DFT results

Calculations on nickel monoaluminide (P4/mmm) (at the lattice parameters of TiAl) with LDA yield a N(E) within ~0.2 eV of E_F of 0.638 states/eV per atom, a Fermi velocity averaged over the Fermi surface of 4.699 10⁵ m/s and a maximum site-projected spin moment of 0.000 μ_B.
With GGA-PBE, we obtain for cristobalite-like germanium(IV) selenide (I-42d) a CBM effective mass of 0.80 m_0.
With GGA-PBE, we obtain for beta-carborundum (+2% strain applied along the [001] axis) a CBM effective mass of 0.30 m_0. Experiment gives unstrained SiC (zincblende, F-43m) an electron mass of 0.31 m_e.
Calculations on RhAl (R-3m) with GGA-PBEsol yield a mean atomic volume of 13 Å3/atom.
Calculations on zinc-blende ZnTe (under 1.5 GPa) with PET-OMAD-S (machine-learned potential) yield a K_0 of 55 GPa. Measurements on ZnTe (zincblende, F-43m) at ambient pressure find a bulk modulus of 51 GPa.
With GGA-PBEsol, we obtain for delafossite AgInO2 (R-3m) (+4.5% biaxial strain in the (0001) plane) a mean atomic volume of 16 Å3/atom. As measured, unstrained AgInO2 (R-3m) has a volume of 14.63 Å³/atom (diffraction).
Calculations on the sodium aluminum germanide NaAlGe (P4/nmm) with optB88-vdW yield a mean atomic volume of 22 Å3/atom. In the lab, it shows a volume of 21.46 Å³/atom (diffraction).
Calculations on half-Heusler PdScSb with PET-OMAD-S (machine-learned potential) yield a Voigt-Reuss-Hill Poisson ratio ν_VRH of 0.310, a longitudinal wave velocity of the polycrystalline aggregate of 4.687 km s⁻¹, a v_t (polycrystal) of 2.461 km s⁻¹ and an elastic Debye temperature θ_D of 298.1 K.